| compound | symmetry | case | theory | n(0) (IPA) | long-wavelength birefringence in the independent-particle approximation | observed |
|---|---|---|---|---|---|---|
| Ba2Fe2As4O11 | I4/mcm, tetragonal | gap: HSE06, wavelength: 589, thickness: 500 | r²SCAN+U with independent particles and HSE06's gap, at long wavelengths | 1.94 | 0.014 | - |
| Ba2HfTiO6 | P4/mmm, tetragonal | gap: HSE06, wavelength: 193, thickness: 500 | r²SCAN with independent particles and HSE06's gap, at long wavelengths | 2.14 | 0.007 | - |
| defect zinc-blende Si3P4 | - | gap: own, wavelength: 589, thickness: 500 | r²SCAN with independent particles and r²SCANh's gap, at long wavelengths | 3.293 | 0.000 | - |
| HgZn2Se3 | Cc, monoclinic | gap: own, wavelength: 589, thickness: 500 | r²SCAN with independent particles and r²SCANh's gap, at long wavelengths | 2.68 | 0.037 | - |
| tetragonal double perovskite barium holmium tantalate | - | gap: HSE06, wavelength: 589, thickness: 500 | r²SCAN with independent particles and HSE06's gap, at long wavelengths | 2.01 | 0.005 | - |
| lanthanum oxyorthosilicate (La2SiO5) | P2_1/c, monoclinic | gap: own, wavelength: 589, thickness: 500 | r²SCAN with independent particles and r²SCAN0's gap, at long wavelengths | 1.802 | 0.026 | refractive index = 1.855 (at 589 nm, middle principal value) |
| Ca2TmNbO6 | Imm2 | gap: HSE06, wavelength: 193, thickness: 500 | r²SCAN with independent particles and HSE06's gap, at long wavelengths | 1.96 | 0.019 | - |
| AgGaTe2 | I-42d | gap: HSE06, wavelength: 440, thickness: 500 | r²SCAN with independent particles and HSE06's gap, at long wavelengths | 3.03 | 0.001 | refractive index = 3.3 (chalcopyrite), size of the birefringence = 0.038 (at 1300 nm) |
| Zn2Te3O8 | C2/c | gap: HSE06, wavelength: 589, thickness: 500 | r²SCAN with independent particles and HSE06's gap, at long wavelengths | 2.01 | 0.138 | - |
| alpha-manganese molybdate | - | gap: own, wavelength: 589, thickness: 100 | r²SCAN+U with independent particles and r²SCAN+U's gap, at long wavelengths | 2.15 | 0.037 | refractive index = 2.11 (mean index, strongly birefringent) |
| AgSbSiO5 | Pnna, orthorhombic | gap: G0W0, wavelength: 589, thickness: 500 | r²SCAN with independent particles and G0W0's gap, at long wavelengths | 1.708 | 0.024 | - |
| Ag2BeSiTe4 | I-4 | gap: HSE06, wavelength: 589, thickness: 500 | r²SCAN with independent particles and HSE06's gap, at long wavelengths | 2.924 | 0.029 | - |
| Ca2PdH4 | I4/mmm | gap: own, wavelength: 589, thickness: 500 | r²SCAN with independent particles and HSEsol's gap, at long wavelengths | 3.305 | 1.356 | - |
| Tl2Ti4O9 | C2/m, monoclinic | gap: HSE06, wavelength: 589, thickness: 500 | r²SCAN with independent particles and HSE06's gap, at long wavelengths | 2.25 | 0.101 | - |
| Dy2VO5 | Pnma, orthorhombic | gap: own, wavelength: 589, thickness: 50 | r²SCAN+U with independent particles and r²SCAN+U's gap, at long wavelengths | 2.11 | 0.055 | - |
| Co3(C2O4)(SeO3)2 | C2/m, monoclinic | gap: HSE06, wavelength: 193, thickness: 500 | r²SCAN+rVV10 with independent particles and HSE06's gap, at long wavelengths | 1.90 | 0.180 | - |